Computed values

crystal  symmetry  system  theory  remark  result  measured
Hf<sub>3</sub>Mn<sub>2</sub>Pd  P4/mmm  -  SevenNet-l3i5 (machine-learned potential)  -  volume 16.8 Å³ per atom  -
BaLaNO  R3m  (11-20) slab, 5.7 Å slab  r2SCAN+rVV10  -  calculated band gap 0.92 eV  -
Fe2RuCo5Ni2  Cm  -  MACE-MPA-0 (machine-learned potential)  -  shear modulus (Hill average) 81.04 GPa; Young's modulus (Hill average) 211.5 GPa; highest zone-centre vibration of the computed cell 246.7 cm⁻¹; energy of mixing from Fe3Co5Ni2 and Ru3Co5Ni2 in the Cm structure 11.62 meV/atom; Poisson's ratio (Hill average) 0.305; longitudinal speed of sound in a polycrystal 5.655 km/s  -
BiSb<sub>2</sub>GaTe<sub>6</sub>  Cm  Vac<sub>Te</sub><sup>0</sup> (site 4 of 6), 30-atom supercell  rVV10  doubtful: the average over energy may be far from the value at the Fermi level itself, and can even change the other way  density of states within about 0.4 eV of the Fermi level 0.316 states/eV per atom  -
silica (SiO<sub>2</sub>)  C2/m  C<sub>O</sub> (site 8 of 8), 1-in-24 replacement  PBEsol  -  substitution energy 8.26 eV  -
Y3Au4Ga2  C2/m  (010) surface, 4.5 Å film  HSE06  -  density of states within about 0.2 eV of the Fermi level 0.613 states/eV per atom  -
CoGe2  C2/m  (100) surface, 10.8 Å film  SOGGA  doubtful: it includes the strain energy of another functional's geometry  surface energy 1.38 J/m²  -
A15 Nb<sub>3</sub>Ir  -  Zn<sub>Ir</sub>, 1-in-8 replacement  PBEsol  -  density of states within about 0.4 eV of the Fermi level 0.799 states/eV per atom  -
InGa<sub>5</sub>TeSe<sub>5</sub>  Cm  -  rVV10  without LO-TO splitting  highest zone-center phonon 275 cm⁻¹  -
Cu3Au-type TiIr<sub>3</sub>  -  W<sub>Ir</sub>, dopant: W, 16.7%  r2SCAN  -  density of states within about 0.4 eV of the Fermi level 0.785 states/eV per atom  -
Rh<sub>2</sub>CoAl  Fm-3m  (110) slab, 4.2 Å slab  HSE06  -  calculated band gap 0.00 eV  -
Pd9GaSn2  I4mm  neutral Ga-on-Sn antisite (site 2 of 2), 24-atom cell, from the pure elements  AM05  doubtful: it includes the strain energy of another functional's geometry  formation energy 0.11 eV  -
rock-salt gallium phosphide  -  -  r2SCAN  -  volume 16.7 Å³ per atom  GaP (F-43m): volume = 20.24 Å³/atom (diffraction)
ZrNi3Ge2Si2  Pm  neutral Ge vacancy (10-fold site), 32-atom cell  PBEsol  -  density of states within about 0.4 eV of the Fermi level 0.429 states/eV per atom  -
MgCd<sub>5</sub>Te<sub>6</sub>  P2  Cd<sub>Te</sub><sup>0</sup> (next to 4 Cd), 24 atoms per supercell, pure elements as reference  PBEsol  -  formation energy 2.69 eV  -
LaYGeSe  R3m  -  HSE12s  -  calculated band gap 0.00 eV  -